Calculated properties

crystal	symmetry	theory	volume [Å³/atom]	experimental value
Y₃Si₅	Fdd2	DFT-r2SCAN	20.2	-
TiVC₂	R3̄m	DFT-r2SCAN	9.5	-
ThCoGe	Pnma	DFT-r2SCAN	19.2	-
Pb₂MoO₅ (dilead molybdate)	C2/m	HSEsol	17.1	volume 17.19 Å³/atom (293 K, diffraction)
Cu16Fe7ScSn8Se32	I-42m	DFT-r2SCAN	23.2	-
KCuHfTe3	P21/m	r2SCAN+rVV10	29.3	-
Zn₂InGaO₅	P6₃/mmc	DFT-r2SCAN	11.8	-
Y₄Pt₃Ga	Pmm2	DFT-r2SCAN	22.5	-
SrGa₅	P6/mmm	r2SCAN+rVV10	20.7	-
In2Te3	P-3m1	r2SCAN+rVV10	31.5	In2Te3 (F-43m): volume 35.18 Å³/atom (diffraction)
Ba₈Sr₈Ca₈WMo₇O₄₈	F4̄3m	DFT-r2SCAN	14.4	-
FePt₁₅Se₁₆	Fmm2	DFT-r2SCAN	21.6	-
Fe5Cr(PO4)6	P1	r2SCAN+U	11.3	-
palmierite-type strontium phosphate	-	DFT-r2SCAN	12.8	volume 12.76 Å³/atom (diffraction)
Sc3Rh2Hg3	P-62m	DFT-r2SCAN	19.2	-
Zr₈O₂N₃	C2/m	DFT-HSE06	14.6	-